Computed values

At the PET-OMat-S (machine-learned potential) level, beta-Zr (Im-3m) shows a volume of 22.8 Å³/atom. Experiment gives Zr (Im-3m) a volume of 23.72 Å³/atom (diffraction).
At the DFT-r2SCAN level, NbTiN₂ (R3m) shows a volume of 12.7 Å³/atom.
According to DFT-PBEsol, NaCl-type SrSe (-1.2% biaxial strain in the (001) plane) has a volume of 29.2 Å³/atom. Experimentally, unstrained SrSe (Fm-3m) has a volume of 30.23 Å³/atom (diffraction).
At the DFT-PBEsol level, zinc-blende GaN (F4̄3m) shows a volume of 11.4 Å³/atom. Measurements on GaN (P63mc) find a volume of 11.52 Å³/atom (diffraction).
According to PET-OMAD-S (machine-learned potential), griceite (LiF) (+1% uniaxial strain along [001]) has a volume of 8.1 Å³/atom. When unstrained LiF (Fm-3m) is measured, the volume is 8.17 Å³/atom (diffraction).
At the optB88-vdW level, CsLiF₂ (P4/mmm) shows a volume of 22.1 Å³/atom. In the lab, CsLiF2 (C2/c) shows a volume of 17.88 Å³/atom (diffraction).
According to MS2, Heusler ScPd₂Ga has a volume of 15.8 Å³/atom. In the lab, ScPd2Ga (Fm-3m) shows a volume of 15.97 Å³/atom (diffraction).
According to PET-OMat-S+D3(BJ) (machine-learned potential), tetragonal BaO₂ (at 5 GPa) has a volume of 15.9 Å³/atom. Measurements on BaO2 (I4/mmm) at ambient pressure find a volume of 16.52 Å³/atom (diffraction).
According to r2SCAN+rVV10, GaAl₂SbP₂ (P3m1) has a volume of 23.0 Å³/atom.
At the DFT-PBEsol level, NbTaMo2 (Fm-3m) shows a volume of 16.3 Å³/atom.
At the DFT-r2SCAN level, zinc-blende AlAs shows a volume of 22.9 Å³/atom. Measurements on it find a volume of 22.67 Å³/atom (diffraction).
According to PET-OMAD-S (machine-learned potential), hexagonal ReB₂ (+1% uniaxial strain along [0001]) has a volume of 9.0 Å³/atom. Experiment gives unstrained ReB2 (P63/mmc) a volume of 9.08 Å³/atom (diffraction).
According to DFT-PBEsol, TiNbMoRu (F4̄3m) has a volume of 15.2 Å³/atom.
At the DFT-PBEsol level, NbRh3 (Pm-3m) shows a volume of 14.2 Å³/atom. Experiment gives it a volume of 14.34 Å³/atom (diffraction).
According to DFT-PBEsol, half-Heusler LiAlSi has a volume of 17.1 Å³/atom. In experiments on it, the volume is 17.38 Å³/atom (diffraction).
According to PET-OMAD-S (machine-learned potential), pyrite-type OsSe₂ has a volume of 17.4 Å³/atom. When it is measured, the volume is 17.52 Å³/atom (diffraction).
According to DFT-PBE, NbRuAl2 (I-4m2) has a volume of 15.5 Å³/atom.
According to DFT-r2SCAN, C (Fd-3m) (+1.6% uniaxial strain along [001]) has a volume of 5.7 Å³/atom. In experiments on unstrained C (Fd-3m), the volume is 5.67 Å³/atom (323 K, diffraction).
At the DFT (LDA) level, AlB₂N₂P (P3m1) (+1.5% biaxial strain in the (0001) plane) shows a volume of 9.6 Å³/atom.
At the DFT (LDA) level, AgIn (P3̄m1) shows a volume of 19.6 Å³/atom.
According to r2SCAN+D3(BJ), zinc-blende AlP (F-43m) (at 3 GPa) has a volume of 19.7 Å³/atom.
According to DFT-PBEsol, Ga2AlP3 (I-4m2) has a volume of 20.2 Å³/atom.
At the PET-OMAD-S (machine-learned potential) level, CdHgS₂ (P3m1) (at 6 GPa) shows a volume of 23.0 Å³/atom.
According to DFT-r2SCAN, VZr₂CN₂ (P3m1) has a volume of 11.2 Å³/atom.
At the GFN1-xTB (tight binding) level, rock-salt TiN (Fm-3m) (at 4.5 GPa) shows a volume of 9.0 Å³/atom. Measurements on TiN (Fm-3m) at ambient pressure find a volume of 9.49 Å³/atom (diffraction).
At the PW91 level, antifluorite K₂Se shows a volume of 37.8 Å³/atom. In experiments on it, the volume is 37.69 Å³/atom (diffraction).
At the DFT-PBEsol level, Si₃C₅ (P4̄3m) shows a volume of 9.1 Å³/atom.
According to DFT (LDA), B2 RuGa (Pm3̄m) (+2% biaxial strain in the (110) plane) has a volume of 13.4 Å³/atom. In experiments on unstrained RuGa (Pm-3m), the volume is 13.64 Å³/atom (diffraction).
At the DFT-PBE level, V₂C (P3̄m1) shows a volume of 11.0 Å³/atom. Experimentally, V2C (Pbcn) has a volume of 10.99 Å³/atom (diffraction).
According to PBE+D3, AlBNP (R3m) has a volume of 11.5 Å³/atom.
At the DFT-r2SCAN level, TaW₂Mo (F4̄3m) shows a volume of 16.2 Å³/atom.
According to DFT-PBEsol, AgCuSi (P63/mmc) has a volume of 14.3 Å³/atom.